r2SCAN+U+rVV10 run on PbMoCl6 in C2 finished: ρ = 3.86 g cm⁻³, formation energy ΔEcp relative to the most competing phases = 22 meV/atom
r2SCAN+rVV10 run on Tl2Hg3S4 in C2 finished: net spin moment = 0.00 μB/atom
r²SCAN run on KNiCuP2 in P4/nmm finished: ΔEf = -0.40 eV/atom
r²SCAN run on TlCuMnTe2 in Cc finished: max. atomic moment = 4.23 μB, spontaneous magnetization = 0.00 T, lowest energy among non-FM spin configurations, referenced to FM = -105 meV per magnetic atom
PBEsol+DMFT at 600 K run on monoclinic lanthanum nickel manganese oxide, double counting: following, kelvin: 600 finished: share of the density of states projected onto magnetic ions at the poorer edge of that gap = 2 %
r²SCAN run on VIrSi in Pnma finished: max. atomic moment = 1.80 μB, spontaneous magnetization = 0.00 T, magnitude of the spin polarization at the Fermi level = 0.0 %, lowest energy among non-FM spin configurations, referenced to FM = -110.4 meV per magnetic atom
GGA-PBE run on HgAuI3 in I4122 finished: ρ = 1.66 g cm⁻³, formation energy ΔEcp relative to the most competing phases = 23 meV/atom, E_coh = 1.63 eV/atom
r²SCAN run on AgMgF5 in P21/m finished: volume = 14.4 Å³/atom
GGA-PBE run on Gd5Ni3 in P63/mcm finished: ΔEf = -0.26 eV/atom
HSE run on sulvanite copper tantalum telluride finished: volume = 27.3 Å³/atom
r2SCAN+rVV10 run on cesium trichlorochromate(II) (CsCrCl3) in C2221 finished: volume = 26.2 Å³/atom [measured: CsCrCl3 (P63mc): volume 28.38 Å³/atom (diffraction)]
r²SCAN run on ZrBeSi in P63/mmc finished: ρ = 4.89 g cm⁻³, E_coh = 5.50 eV/atom, electronic DOS g(EF) = 0.136 per eV per atom [measured: density 4.95 g/cm³ (filled NiAs type, X-ray diffraction)]
r2SCAN+rVV10 run on Tl2BaHfTe4 in I-42m finished: net spin moment = 0.00 μB/atom
HSE run on WReF8 in P4/mmm finished: calculated VBM–CBM gap = 1.16 eV
r2SCAN+D4 run on C5H2NBr3Cl2 in P1, no spin finished: volume = 19.4 Å³/atom
G₀W₀@r2SCAN run on Ba2GaNbO6 in Fm-3m finished: lowest direct QP gap from one-shot GW starting from r2SCAN = 5.12 eV, difference between the direct and fundamental band gaps (G0W0 from r2SCAN) = 0.03 eV
r²SCAN run on Ba2ZrReO6 in P-6m2 finished: calculated minimum direct band gap = 1.49 eV
r2SCAN+U run on Ca3YMn3O9 in P1 finished: ΔEf = -2.78 eV/atom
r²SCAN run on Sr4La3Sb4Cl6 in R-3m finished: ρ = 4.46 g cm⁻³, formation energy ΔEcp relative to the most competing phases = 47 meV/atom, E_coh = 4.32 eV/atom, electronic DOS g(EF) = 0.29 per eV per atom
r2SCAN+rVV10 run on AgI in F-43m finished: B0 = 32 GPa [measured: bulk modulus 24.3 GPa (zincblende)]
r²SCAN run on Rb2AuI in P4/mmm finished: net spin moment = 0.00 μB/atom
r²SCAN run on LaMn4Sn2 in P42/mnm finished: max. atomic moment = 4.02 μB, spontaneous magnetization = 0.00 T, magnitude of the spin polarization at the Fermi level = 0.0 %, lowest energy among non-FM spin configurations, referenced to FM = -121 meV per magnetic atom
HSE run on CsHoZnSe3 in Cmcm (remark: 4f levels left out) finished: calculated minimum direct band gap = 3.11 eV
HSE run on lutetium oxide hydroxide (LuO(OH)) in Pnma finished: volume = 9.4 Å³/atom
r²SCAN run on K4RuO4 in I4/m finished: ΔEf = -1.42 eV/atom
HSE run on scandium oxysulphide (Sc2O2S) in P-3m1 finished: calculated minimum direct band gap = 3.93 eV
r²SCAN run on KFeH3 in P63/mmc (remark: the magnetic order is undecided) finished: max. atomic moment = 1.95 μB, spontaneous magnetization = 0.39 T, magnitude of the spin polarization at the Fermi level = 47 %, lowest energy among non-FM spin configurations, referenced to FM = 1.3 meV per magnetic atom
r2SCAN+U run on Mn3O2(PO4)2 in P-1 (remark: the magnetic order is undecided) finished: max. atomic moment = 3.34 μB, spontaneous magnetization = 0.00 T, lowest energy among non-FM spin configurations, referenced to FM = -19.7 meV per magnetic atom
r²SCAN run on TiCoAuAl in F-43m finished: volume = 14.8 Å³/atom
r²SCAN run on FePd2Te2 in P21/m finished: net spin moment = 0.62 μB/atom
r²SCAN run on SrCa(CO3)2 in P21/m finished: ρ = 3.28 g cm⁻³, formation energy ΔEcp relative to the most competing phases = 25 meV/atom, E_coh = 6.04 eV/atom
r²SCAN run on Ti3Ru3AlGe2 in P-62m finished: volume = 14.5 Å³/atom